Within DFT (PBEsol), Hf$_2$TiMoC$_4$ in C2/m, no. 12 is found to have a shortest interatomic distance of 2.182 Å.

The neutral Au vacancy in Au$_2$Cu in P$\bar{3}$m1, no. 164 (supercell size: 27 atoms) was studied in DFT (PBE) (remark: doubtful), where its density of states N(E) averaged over approximately E$_F$ ± 0.4 eV equals 0.334 states/eV per atom.

Within DFT (PBE), an ultrathin sheet of ordered Hf$_{0.5}$Zr$_{0.5}$STe$_{0.75}$Se$_{0.25}$ is found to have a formation energy per atom of -1.26 eV per atom.

The (100) surface of RbGeCl3 in P21/m (10.9 Å film) was studied in HSE06@PBE, where its theoretical energy band gap equals 4.72 eV. Measurements on bulk RbGeCl3 (P21/m) find an optical gap of 3.9 eV (powder, UV-visible absorption edge).

Within HSE06@PBE, a neutral native Mg interstitial in BaSrMgTeO$_6$ in F$\bar{4}$3m, no. 216 (supercell size: 40 atoms) is found to have a theoretical E$_{LUMO}$ − E$_{HOMO}$ of 2.134 eV.

An ultrathin sheet of 2H-SnS$_2$ (2-layer slab) was studied in PBE+D3(BJ), where its energy of cleavage equals 0.33 J m-2.

Within PBE+D3(BJ), Nb substituting for W (site 1 of 2) in WMoS3Se in P3m1 (1 in 6) is found to have a substitution energy E$_{sub}$ of -0.65 eV.

A sheet of alpha-SnSe in Pnma (4 layers) was studied in rev-vdW-DF2, where its ionization energy equals 4.57 eV. When SnSe (orthorhombic (GeS-type, Pnma)) is measured, the ionisation energy is 4.92 eV ((100) face, XPS secondary cut-off).

ordered In$_{0.75}$Al$_{0.25}$N in C2/m, no. 12 was studied in DFT (PBEsol), where its unit-cell edge length a equals 10.10 Å, its unit-cell edge length b equals 4.541 Å, its unit-cell parameter c equals 9.012 Å, its density ρ equals 7.695 g/cm³, its nearest-neighbor distance averaged over all atoms equals 2.157 Å and its conventional unit cell angle β equals 116.8 deg.

Within PBE+D3(BJ), an ultrathin sheet of CeLaTe$_6$ in Amm2, no. 38 (thickness 1 layer) is found to have a maximum local spin moment of 0.469 Bohr magnetons.

Sb substituting for S (next to 3 W) in WMoS4 in P-6m2 (1 in 16) was studied in rVV10, where its substitution energy E$_{sub}$ equals 2.81 eV.

Within rVV10, ordered Ge$_{0.5}$Si$_{0.5}$CrSe$_3$ in R3, no. 146 is found to have a unit-cell edge length a of 6.384 Å, a unit-cell parameter c of 19.46 Å, a density ρ of 4.921 g/cm³, a nearest-neighbor distance averaged over all atoms of 2.412 Å and an average interlayer distance d of 6.488 Å.